DFT results

HSE06 hybrid DFT run on Na2YAgIBr5 in P1, #1 finished: bulk modulus = 12 GPa
DFT (PBEsol) run on CuAl in P42/mmc, #131, with the lattice vectors of AgAl finished: density of states within about 0.2 eV of the Fermi level = 0.319 states/eV per atom
r2SCAN meta-GGA run on MoRu4Co in R3, +0.8% biaxial strain in the (0001) plane finished: strain normal to the (0001) plane = -0.569 %
r2SCAN+SOC run on BaMgAu2 in R-3m, #166 finished: density of states within about 0.2 eV of the Fermi level = 0.492 states/eV per atom, mean Fermi velocity = 5.811 10⁵ m/s
PBEsol+D3(BJ) run on Ba2Ag2SeTeF2 in P4mm, #99 finished: formation energy = -2.06 eV per atom
r2SCAN meta-GGA run on PbHg2Zn2Se5 in I-4m2, #119 finished: hole mass (harmonic mean over directions) = 0.845 m_e
r2SCAN meta-GGA run on Mg3Au2In in P4/mmm, #123 (remark: without LO-TO splitting) finished: highest zone-center phonon frequency = 269 cm⁻¹
rMS-RPBEl run on Ga2Se3 in I41md finished: volume = 29.6 Å³ per atom [experimental value: Ga2Se3 (Cc): volume 24.56 Å³/atom (diffraction)]
HSE06+BSE run on AlN in R3m finished: refractive index at 589 nm with excitons = 2.170 [experimental value: AlN (P63mc): refractive index 2.15 (at 413.3 nm)]
PET-OMAD-S+D3(BJ) (machine-learned potential) run on GaAl2P2Sb in Imm2, #44 finished: bulk modulus = 73 GPa
MACE-MPA-0 (machine-learned potential) run on LiHg2BSe4 in I-4 finished: elastic constant C44 = 21.82 GPa, Poisson's ratio (Hill average) = 0.331, longitudinal speed of sound in a polycrystal = 3.240 km/s, transverse speed of sound in a polycrystal = 1.627 km/s, elastic Debye temperature = 188.7 K
vdW-DF3-opt2 run on Ta4CoSi in I422, #97 finished: volume = 15.6 Å³ per atom
DFT (PBEsol) run on Sr2Zn2Sb2O in P63/mmc, #194 finished: formation energy = -1.15 eV per atom
DFT (PBEsol) run on Rb3AuCl2 in Immm, #71 finished: bulk modulus = 14 GPa
DFT (PBEsol) run on AgHf2Ti in P4/mmm finished: density of states within about 0.2 eV of the Fermi level = 0.902 states/eV per atom, mean Fermi velocity = 2.650 10⁵ m/s, shear modulus (Hill average) = 50.36 GPa, Young's modulus (Hill average) = 132.7 GPa, elastic constant C11 = 195.3 GPa, elastic constant C12 = 56.19 GPa
DFT (PBEsol) run on hexagonal-diamond germanium, shear strain of +3% between the [0001] and [11-20] directions finished: lowest optical phonon at the zone centre (negative if imaginary) = 50.10 cm⁻¹
PBEsol+SOC run on CoNi8 in I4/mmm, #139 finished: density of states within about 0.2 eV of the Fermi level = 1.393 states/eV per atom, largest spin moment on one atom = 1.767 μB, largest orbital moment on one atom, in size = 0.072 μB
SCAN run on MgScCuZn in F-43m, #216 finished: density of states within about 0.2 eV of the Fermi level = 0.505 states/eV per atom, mean Fermi velocity = 5.774 10⁵ m/s
rSCAN run on CaCo2Si2 in I4/mmm, #139 finished: density of states within about 0.2 eV of the Fermi level = 0.361 states/eV per atom
HSE06 hybrid DFT run on WC-type zirconium monosulfide, biaxial ε∥ = +2%, (10-10) plane finished: calculated band gap = 0.00 eV [experimental value: unstrained ZrS (NaCl type, Fm-3m): band gap 0 eV (a metal, no gap)]
r2SCAN+rVV10 run on Mg4STe2Se in Pm, #6 finished: energy of mixing from Mg4STe3 and Mg4SSe3 in the Amm2 structure = 18.09 meV/atom
DFT-LDA run on Rb2NaInI4 in P2/m, #10, (100) in-plane biaxial strain of +1.5%, no out-of-plane cell relaxation finished: calculated smallest direct gap = 2.751 eV
HSE06 hybrid DFT run on SnGeSi4 in P3m1, #156, +1.6% strain along [0001], no Poisson relaxation (remark: doubtful) finished: calculated smallest direct gap = 0.519 eV
optB88-vdW run on Ti3InB in Pm-3m, #221 finished: volume = 16.2 Å³ per atom
HSE06 hybrid DFT run on Ca2NiSbO6 in Fm-3m, #225 finished: calculated band gap = 0.00 eV
DFT-LDA run on MgGe2S2Se in Immm, #71 finished: volume = 19.1 Å³ per atom
revTPSS run on CdAl4P4Te in R3m, #160, +2% strain applied along the [11-20] axis (remark: doubtful: the gap is so narrow that the bands may be crossed or inverted) finished: calculated smallest direct gap = 0.956 eV
WC run on Ti3Pt3Ge2Pb in I-4m2, #119 finished: formation energy = -0.75 eV per atom
DFT (PBEsol) run on Au4InPd7 in P-43m, #215 finished: volume = 18.9 Å³ per atom
r2SCAN meta-GGA run on Si2CGe in I-42d, #122, (001) in-plane biaxial strain of -2.25%, no out-of-plane cell relaxation finished: calculated band gap = 0.86 eV
PBEsol+SOC run on ScIr2In in Fm-3m, #225 finished: density of states within about 0.2 eV of the Fermi level = 0.224 states/eV per atom, mean Fermi velocity = 3.701 10⁵ m/s
r2SCAN meta-GGA run on YSc2InN4 in Pmm2, #25, biaxial ε∥ = +2%, (010) plane finished: energy relative to the unstrained cell = 10.53 meV/atom, mean in-plane stress, positive in tension = 6.569 GPa